Calculated properties

Compound & Symmetry & observed & Theory & Calculated minimum vertical band gap [eV] \\
\hline
anatase TiO2 & I4_1/amd & smallest direct gap 3.98 eV (anatase, experiment quoted from earlier work) & DFT-LDA & 2.328 \\